DFT results

Formula  Space group  Case  Theory  Remark  Result  experiment
hexagonal PtAu₁₅ intermetallic  P6̄m2, #187  neutral point defect Pt_Au (site 5 of 5), 32-atom supercell, Pt-rich conditions  GGA-PBEsol  -  energy of formation 0.2 eV  -
monoclinic magnesium mercury zinc sulfide (MgHgZnS₃)  C2, #5  point defect Au_Hg, on 1 of 5 sublattice sites  HSE06 hybrid DFT  -  calculated largest eigenvalue gap in the neighborhood of the Fermi level 1.232 eV; calculated E_gap (HOMO-LUMO) 0.802 eV; total spin magnetic moment of the cell 1 μB; largest single-site spin moment (m_max) 0.311 μB  -
monoclinic scandium indium gallium nitride (Sc₂In₃GaN₆)  C2/m, #12  -  vdW-DF2  doubtful: the cell's symmetry or starting geometry may have kept it from a lower structure  calculated E_gap (HOMO-LUMO) 0.136 eV  -
tetragonal RhIn₅ intermetallic  I4/mcm, #140  neutral point defect Rhᵢ, 24-atom supercell, In-rich conditions  PET-OMAD-S (machine-learned potential)  -  energy of formation 0.8 eV  -
hexagonal Zr₃Ir₂RhAl₃ intermetallic  P6̄2m, #189  (101̄0) slab, 18.3 Å thin film  GGA-PBEsol  -  workfunction 4.0 eV  -
hexagonal yttrium zinc germanide (Y₂Zn₆Ge₃)  P6̄2m, #189  -  PET-MAD-S 1.6 (machine-learned potential)  -  lowest q = 0 optical phonon frequency ν_opt (minus sign if imaginary) 61.53 cm^-1  -
tetragonal vanadium silver sulfide (V₄AgS₈)  I4̄m2, #119  (001) slab, 14.4 Å thin film  GGA-PBEsol  -  magnetic moment per atom 0.2 Bohr magnetons per atom  -
rhombohedral InAl₃P₂As₂  R3m, #160  -  DFT-LDA  -  calculated largest eigenvalue gap in the neighborhood of the Fermi level 1.272 eV; calculated E_gap (HOMO-LUMO) 1.272 eV  -
tetragonal Ir₄Ni₅ intermetallic  I4/mmm, #139  (100) slab, 7.8 Å thin film  HSE06 hybrid DFT  -  magnetic moment per atom 0.9 Bohr magnetons per atom  -
rhombohedral Mn₃SiGe  R3̄m, #166  -  DFT-LDA  -  magnetic moment per atom 0.8 Bohr magnetons per atom  -
hexagonal Ti₂Nb₃CN₄  P6̄m2, #187  -  BLYP  -  mean density of states in a window of roughly ±0.4 eV centred on EF 0.485 states/eV per atom  -
rhombohedral strontium titanium antimonide (SrTiSb₂)  R3̄m, #166  (112̄0) slab, 8.2 Å thin film  r2SCAN meta-GGA  -  electron affinity 3.6 eV  -
monoclinic InGa₇P₂As₆  Cm, #8  point defect Bi_As (site 3 of 6), on 1 of 12 sublattice sites  GGA-PBEsol  -  energy of substitution 1.1 eV  -
β-indium(II) selenide  -  atomically thin sheet, 2-layer  r2SCAN+rVV10  -  calculated band-gap energy 1.5 eV  bulk InSe (P63/mmc): band gap 1.34 eV (12 K, photoluminescence)
trigonal cesium sodium mercury fluoride (CsNaHgF₆)  P312, #149  (112̄0) slab, 8.9 Å thin film  GGA-PBEsol  -  electron affinity 7.5 eV  -
tetragonal Ba₂Sr₂Ga₁₂AlIn₃  I4mm, #107  -  r2SCAN meta-GGA  -  ρ 5.884 g/cm^3; average nearest-neighbor distance ⟨dNN⟩ 2.822 Å; a-axis lattice constant 6.507 Å; c-axis length 22.11 Å; average distance from Al to its 5 nearest neighbors 2.620 Å; average distance from In to its 5 nearest neighbors 2.775 Å  -
Cu4C4N4SeS3  R3m  -  evGW@r2SCAN  -  calculated band-gap energy 3.6 eV  -
rhombohedral ordered LaTe₀.₇₅S₀.₂₅  R3̄m, #166  (112̄0) slab, 4.4 Å thin film  r2SCAN+rVV10  -  workfunction 2.8 eV  -
Ca₅PdAu₄ intermetallic  -  thin (110)-oriented layer, t ≈ 8 Å, outermost Au atoms replaced with Cu  HSE06 hybrid DFT  -  workfunction 2.8 eV  -
trigonal TaTi₂C₂Si  P3̄m1, #164  neutral point defect Si_C (next to 3 Ta and 3 Ti), periodic cell with 48 atoms  r2SCAN+SOC  -  mean density of states in a window of roughly ±0.4 eV centred on EF 0.266 states/eV per atom  -
tetragonal Mg₂Cd₃S₄Te  I4̄m2, #119  point defect Au_Cd (next to 4 S), on 1 of 15 sublattice sites  MACE-MPA-0 (machine-learned potential)  -  energy of substitution 1.8 eV  -
orthorhombic Fe₄Co₂PtNi₉ intermetallic  Pmmm, #47  -  r2SCAN meta-GGA  -  mean density of states in a window of roughly ±0.4 eV centred on EF 0.509 states/eV per atom; spin polarization near EF -43.29 %; largest single-site spin moment (m_max) 3.229 μB  -
monoclinic strontium lanthanum aluminum germanide (Sr₂LaAl₂Ge₄)  C2/m, #12  -  PET-OMAD-S (machine-learned potential)  -  mean atomic volume 23 Å^3/atom  -
triclinic titanium chromium molybdenum carbide (Ti₂CrMoC₄)  P1̄, #2  neutral point defect Ti_Cr, periodic cell with 32 atoms  r2SCAN meta-GGA  -  average outward relaxation of the first-neighbor shell around the defect 0.015 Å; largest displacement of a host atom 0.042 Å  -
monoclinic V₃Ni₂Ir intermetallic  C2/m, #12  -  GGA-PBEsol  -  E_f -0.3 eV/atom  -
cubic TbB₆ (terbium hexaboride)  Pm3̄m, #221  (111) slab, 7.1 Å thin film  PBEsol+SOC  -  mean density of states in a window of roughly ±0.2 eV centred on EF 0.983 states/eV per atom; largest single-site spin moment (m_max) 5.605 μB; largest orbital moment magnitude on any atom 1.807 μB  -
monoclinic CuAlSSe  Cc, #9  (010) slab, 7.6 Å thin film  HLE16  -  IP 7.1 eV  -
tetragonal copper germanide (Cu₈Ge)  I4/mmm, #139  (100) slab, 7.6 Å thin film  r2SCAN meta-GGA  -  specific surface energy 1.6 J/m2  -
Na2Cu2CrTe4  C2/m  (010) surface, 7.9 Å film  r2SCAN meta-GGA  -  average nearest-neighbor distance ⟨dNN⟩ 2.688 Å; slab thickness between the outermost nuclei 7.184 Å; shortest interatomic distance 2.510 Å  -
W3MoSe7Te  Pm  -  r2SCAN+D3(BJ)  -  calculated largest eigenvalue gap in the neighborhood of the Fermi level 0.997 eV; calculated E_gap (HOMO-LUMO) 0.997 eV  -
tetragonal lithium copper indium selenide (LiCuIn₂Se₄)  I4̄2m, #121  neutral point defect V_In, 32-atom supercell, elemental reference states  PET-OMat-S+D3(BJ) (machine-learned potential)  -  energy of formation 3.5 eV  -
orthorhombic ordered CoGa₀.₂₅Al₀.₇₅  Pmmm, #47  -  GGA-PBEsol  -  mean density of states in a window of roughly ±0.4 eV centred on EF 0.526 states/eV per atom  -